{"compound": "beta-PdCu", "method": "r2SCAN", "V/N [Å^3/atom]": 13.2, "experimental value": "volume 13.34 Å³/atom (diffraction)"}